Within r2SCAN meta-GGA, the (001) surface plane of Mn2As (dimanganese arsenide) (#129) is found to have a work function φ of 3.63 eV. Within r2SCAN meta-GGA, the ordered SnSe0.0625S1.9375 (21-31) surface (#160) is found to have a surface energy per unit area of 0.41 J/m². Within r2SCAN meta-GGA, ScTiN2 (#166) is found to have a bulk modulus B0 of 254 GPa. Within DD-RSH-CAM with spin-orbit coupling, Ag2CdSiTe3Se (#8) is found to have a calculated band gap Eg of 1.23 eV. In experiments on CuSe2 (Pnnm), the volume is 20.40 Å³/atom (diffraction). Within r2SCAN meta-GGA, orthorhombic copper diselenide is found to have a cell volume per atom of 19.6 Å³ per atom. Bi3GaO6 (Cmc21) was studied in r2SCANh, where its calculated band gap Eg equals 3.73 eV. Within r2SCAN meta-GGA, the (10-10) surface of Sc5MgIn3 (P63/mcm) (remark: on the ScMgIn side of (10−10), with the saddle 0.07 eV below the gas) is found to have a r2SCAN H2(g) dissociative chemisorption barrier of 0 eV. Ga3AlN4 (Cm) was studied in r2SCAN meta-GGA, where its bulk modulus B0 equals 201 GPa. When SiSe2 (Ibam) is measured, the formation enthalpy is -180 kJ/mol (298 K, thermochemical tables). SiSe2 (silicon diselenide) (#72) was studied in HSE06+D3, where its formation energy per atom equals -0.48 eV/atom. Within HSE06 hybrid DFT, Sr2HgZn2(PO4)2(TeO3)2 (#14) is found to have a calculated band gap Eg of 4.64 eV. Within r2SCAN meta-GGA, Ta2N (P42/mnm) is found to have a cell volume per atom of 13.5 Å³ per atom. Experiment gives K2C2O4 (Pbam) a volume of 14.35 Å³/atom (diffraction). K2C2O4 (Pbam) was studied in r2SCAN+rVV10, where its cell volume per atom equals 13.8 Å³ per atom. In experiments on BaMoO4 (I41/a), the highest zone-centre phonon is 892 cm⁻¹ (spontaneous Raman). Within r2SCAN meta-GGA, tetragonal barium molybdate (remark: without LO-TO splitting) is found to have a highest-frequency Γ mode without LO–TO splitting of 907 1/cm. Within r2SCAN meta-GGA, the Zr4TaAl3 (001) surface (#140) (remark: on (001), with the saddle 0.92 eV below the gas) is found to have a r2SCAN H2O(g) dissociative chemisorption barrier of 0.00 eV. Within r2SCAN meta-GGA, the Ni2AuAl (111) surface (#123) (remark: on (111), O next to Al and Ni, H to Ni) is found to have a r²SCAN co-adsorption energy of adjacent H2O fragments of -1.32 eV. Within r2SCAN meta-GGA, Cu12Ga3Ge (#123) is found to have a bulk modulus B0 of 147 GPa. Within r2SCANh, Ti7NbO16 (#71) is found to have a maximum magnetic moment on an individual atom of 0.05 μ_B and a net magnetization of 0.02 T. half-Heusler TiPtGe (F-43m) was studied in r2SCAN+rVV10, where its cell volume per atom equals 17.4 Å³ per atom. AgAuAl2O4 (P-6m2) was studied in r2SCAN meta-GGA, where its magnetic moment per atom equals 0.00 μB/atom. Pb7Sn24BTe32 (R3m) was studied in HSEsol, where its cell volume per atom equals 31.9 Å³ per atom. Within r2SCAN meta-GGA, the MgHg2Te3 (010) surface (#9) is found to have a surface energy per unit area of 0.20 J/m². the AgAuZn2 (111) surface (#225) was studied in r2SCAN meta-GGA, where its surface energy per unit area equals 1.04 J/m². Na6CoF8 (Fm-3m) was studied in HSE06 hybrid DFT, where its calculated band gap Eg equals 5.15 eV. the Fe3Ir13 (111) surface (#38) was studied in r2SCAN meta-GGA, where its r²SCAN adsorption energy E_ads of molecularly adsorbed H2O equals -0.62 eV.